Computed values

[DFT-HSE06] monoclinic BaSr2Ca2Si2N6 in C2/c, No. 15: computed minimum direct band gap = 2.92 eV
[DFT-r2SCAN] Sc3AsTe2 in C2/m: crystallographic density Dx = 5.40 g/cc, E_hull (compound itself excluded from the hull) = 41 meV/atom, cohesion energy = 4.69 eV/atom, DOS at EF = 0.58 per eV per atom
[DFT-r2SCAN] YBiO4 in P2/c: formation energy = -2.21 eV/atom
[DFT (LDA)] hexagonal LaRu3Rh3As4 in P-6m2, No. 187, H_i center: H binding energy (one added atom) = -0.20 eV, excess volume of the cell with one added H atom over the pristine cell = 2.7 Å^3, M_tot(host cell + one H atom) − M_tot(host cell) = 0.00 Bohr magnetons
[G0W0@r2SCAN] tetragonal NaMg2AlTe4 in I-42m, No. 121, against: water: computed Eg^QP (G₀W₀) = 3.88 eV
[the study of a defect (r2SCAN+rVV10, against HSE06's band edges)] triclinic ordered In0.2Ga0.8As0.9P0.1 in P1, No. 1, H_i center: defect formation energy E_f (EF at midgap, most favorable chemical potentials) = 2.09 eV
[RPBE] orthorhombic tetraindium triselenide in Pnnm, No. 58, (010) surface plane (remark: relaxed again to a b axis 10% longer than its try's): H adsorption energy (RPBE) = 1.04 eV
[r2SCAN fit to orders] monoclinic Ni8OSe15 in Cm, No. 8, transition: Curie: Curie-Weiss temperature from energy mapping = -734 K
[DFT-r2SCAN] hexagonal Ta2PdAl3 in P6_3/mmc, No. 194: net spin moment = 0.00 μB per atom
[DFT-r2SCAN] rhombohedral PaHfC2 in R-3m, No. 166: area-weighted mean surface energy from the Wulff construction = 1.53 J m⁻², degree of flatness of the equilibrium particle shape = 1, elongation ratio of the Wulff shape = 1.01, formation energy of a 5 nm nanoparticle = -0.585 eV/atom
[DFT-r2SCAN] monoclinic Nd6O7Se2 in P2/m, No. 10, (101) surface plane: adsorption energy of the undissociated CH4 molecule with the r²SCAN meta-GGA = -0.21 eV
[RPBE] Ni2Pd4Cu3In3 in I4/mmm, (116) surface: RPBE adsorption energy of CO = -1.53 eV
[DFT-r2SCAN] trigonal Ba2Sr4NiCoFeMo3O18 in P3, No. 143: net spin moment = 0.17 μB per atom
[DFT-r2SCAN] triclinic ordered MgIn0.25Ga1.75Te4 in P1, No. 1, (-111) surface plane: surface formation energy = 0.38 J m⁻²
[DFT-r2SCAN] orthorhombic Pd5Zn21 in Fmm2, No. 42: compression modulus = 119 GPa
[DFT-r2SCAN] orthorhombic Fe2RhB2 in Cmmm, No. 65: net spin moment = 1.13 μB per atom
[DFT-r2SCAN] ScAu2Al in Fm-3m: crystallographic density Dx = 11.01 g/cc, cohesion energy = 4.35 eV/atom, DOS at EF = 0.44 per eV per atom
[r2SCAN+rVV10] triclinic ordered GeTa0.5Nb1.5Te4 in P1, No. 1: G = 26 GPa, Young's modulus (Y) = 64 GPa
[r2SCAN+U] mullite-type Bi2Fe4O9: maximum local moment m_max = 3.95 Bohr magnetons, magnetic polarization J = 0.00 T, energy advantage of parallel spin alignment over the best alternative arrangement = -191 meV per magnetic atom; vs experimental value: ordered moment = 3.73 μB (single crystal, for Fe, 15 K, single-crystal neutron diffraction)
[HSE06 with spin-orbit coupling where it matters, at 300 K] orthorhombic ordered CsRbBa0.5Sr0.5ThO4 in Pma2, No. 28, carriers: holes: HSE06 density-of-states hole mass mdh = 3.32 m_e
[r2SCAN+U] monoclinic Li7Ti4O12 in P2/m, No. 10 (remark: the magnetic order is undecided): net spin moment = 0.04 μB per atom
[PBEsol, with faces that a learned potential relaxed and DFT didn't] tetragonal Li2CoNiAl4 in P4/mmm, No. 123, face: (0 0 1): 5 nm particle formation energy from slabs optimized with a machine learning potential rather than DFT = -0.225 eV/atom
[r2SCAN+rVV10] cubic Ru2ZrGe in Fm-3m, No. 225, (110) surface plane: WF = 4.13 eV
[DFT-r2SCAN] cubic SrMg15O16 in Im-3m, No. 229: crystallographic density Dx = 3.73 g/cc, E_hull (compound itself excluded from the hull) = 80 meV/atom, cohesion energy = 5.17 eV/atom